TPSS gives Al5Mo (P6_322, no. 182) an atomic volume of 15.3 Å^3/atom. When it is measured, the volume is 15.43 Å³/atom (diffraction).
WC gives AlGaCu2O4 (P-3m1, no. 164) (-3% (0001) biaxial strain) (remark: doubtful) a harmonic average of the effective mass of holes over crystal directions of 1.813 m₀.
DFT-PBEsol gives CrCuK4S4 (I222, no. 23) (+2% biaxial strain in (001), no Poisson relaxation) a density of states N(E) averaged over approximately E_F ± 0.2 eV of 0.500 states/eV per atom, a spin polarization near the Fermi level of 100 %, a largest on-site spin moment of 2.608 μ_B, a total energy per atom referenced to zero strain of 3.154 meV per atom and an average in-plane stress (tensile positive) of 1.125 GPa.
SCAN predicts that Ge2SeSO6 (Pm, no. 6) has an atomic volume of 15.9 Å^3/atom.